* Te8Se (C2): PBEsol volume 31.1 Å³/atom
* Ge2Sb2Se5, neutral V_Se (next to 3 Ge and 3 Sb) in a sheet, 36-atom host supercell, chemical potentials taken from the elemental phases: r2SCAN formation energy 1.97 eV
* Na2TiMoO6 (R3): PBEsol mean electron effective mass 1.09 m_e
* Y2TeO6 (R-3), (10-11) surface, 9.8 Å film: HSE06@PBE calculated smallest direct gap 4.797 eV
* GeSb2Se2Te2 (R3m), sheet, 1 layer: LDA (VWN) (remark: doubtful: the gap is so narrow that the bands may be crossed or inverted) calculated band gap 0.12 eV
* GaAl2As3 (P3m1), neutral V_As (next to 3 Al and 1 Ga), calculated in a cell of 24 atoms: LDA (remark: doubtful: the moment doesn't fit the electron count, so bands are partly filled on this k-mesh) net spin moment of the cell 0.644 μB, largest spin moment on one atom 0.036 μB
* alpha-trititanium pentaoxide, (001) face, 5.0 Å thick film: r2SCAN (remark: doubtful: it includes the strain energy of another functional's geometry) surface energy 1.07 J/m2
* Nb2BP (P6_3/mmc): PBE (remark: without LO-TO splitting) highest zone-center phonon frequency 611 cm-1
* wurtzite aluminum monophosphide (P6_3mc), neutral V_P, in the aluminum-rich limit, using a cell of 36 atoms: r2SCAN (remark: doubtful: it includes the strain energy of another functional's geometry) formation energy 3.24 eV
* α-germanium(II) sulfide, two-dimensional (2D) nanosheet, thickness of 4 layers: rev-vdW-DF2 ionization energy 5.10 eV; vs expt.: GeS (orthorhombic (GeS-type, Pnma)): ionisation energy 5.7 eV (photoemission)
* ZrTiP2Cl2, Ga_Ti in a sheet, substituted fraction x = 1/6: PBEsol (remark: doubtful) electron affinity 5.85 eV
* CdMnTe2 (P-3m1): PBEsol lattice constant a 4.124 Å, lattice constant c 6.784 Å, density 7.024 g/cm³, mean distance to the nearest neighbour 2.884 Å, shortest distance between two atoms 2.843 Å